Calculated properties

| formula | symmetry | system | method | remark | result | observed |
|---|---|---|---|---|---|---|
| hexagonal Pt3Bi2Sb | P63/mmc | - | r2SCAN+rVV10 | - | density 14.10 g/cm³; energy above competing phases 13 meV/atom; cohesive energy 4.64 eV/atom; states at Fermi level 0.38 per eV per atom | - |
| orthorhombic CaSbS2F | Pca21 | without spin polarization | r2SCAN+rVV10 | - | formation energy -1.95 eV/atom | - |
| monoclinic BaCO3 | P21/m | - | DFT-HSE06 | - | volume 15.9 Å³/atom | BaCO3 (Pnma): volume = 15.23 Å³/atom (298 K, diffraction) |
| trigonal ordered ZnGa0.25Al1.75 | P3m1 | - | DFT-r2SCAN | - | volume 15.6 Å³/atom | - |
| trigonal AlSnSbO6 | P312 | - | DFT-r2SCAN | - | net magnetic moment 0.00 μB/atom | - |
| rhombohedral LuYSbS | R3m | - | Meep, on r2SCAN | - | wire-grid extinction ratio at 193 nm 23.4 dB; wire-grid transmittance at 193 nm 28 % | - |
| tetragonal Na4CaBi2 | I-42d | (112) slab | r2SCAN+rVV10 | perhaps lowered by a distortion | surface energy 0.29 J/m2 | - |
| rhombohedral nickel dioxide (NiO2) | R-3m | - | r2SCAN+U | - | density 4.89 g/cm³; energy above competing phases 144 meV/atom | - |